Calculated properties

PET-OMAD-S (machine-learned potential) gives Ca1 Ga1 H1 Sn1 (No. 156) a stiffness matrix element C44 of 27.36 GPa, a Poisson's ratio (Voigt–Reuss–Hill average) of 0.265, a longitudinal wave velocity of the polycrystalline aggregate of 4.019 km s⁻¹, a polycrystalline shear wave velocity of 2.274 km s⁻¹ and a Debye temperature from elastic constants of 279.9 K.

PET-OMat-S (machine-learned potential) predicts that ZrScN2 (Pmmn) (2 + 2 superlattice) has a compression modulus of 215 GPa.

PBEsol predicts that Be1 S2 Zn1 (No. 115) has a Debye temperature from elastic constants of 476.5 K.

PET-MAD-S 1.6 (machine-learned potential) predicts that N2 Nb1 Ti1 (No. 164) has a lowest optical phonon frequency at Γ (imaginary shown as negative) of 139.7 cm-1.

PBE+D3(BJ) gives CdO (Fm-3m) a V/N of 13.4 Å³/atom. In the lab, it shows a volume of 12.95 Å³/atom (diffraction).

PBEsol gives CuAu-ordered InGaP2 (P-4m2) (+2% biaxial strain in the (001) plane) a compression modulus of 68 GPa.

GW (G0W0 from PBE) gives zinc-blende beryllium telluride (ε<sub>biax</sub> = +2.4% in the (110) plane) a calculated E<sub>g</sub> of 2.63 eV. Measurements on unstrained BeTe (zincblende, F-43m) find a band gap of 2.7 eV.

LDA predicts that ZB indium monophosphide (ε<sub>biax</sub> = +1% in the (111) plane) has a direction-averaged hole mass m<sub>h</sub> (harmonic mean) of 0.086 m0, a total energy per atom referenced to zero strain of 2.246 meV per atom and a direction-averaged in-plane stress σ<sub>ip</sub> (positive for tension) of 1.424 GPa. As measured, unstrained InP (F-43m) has a hole mass of 0.4 m_e (averaged).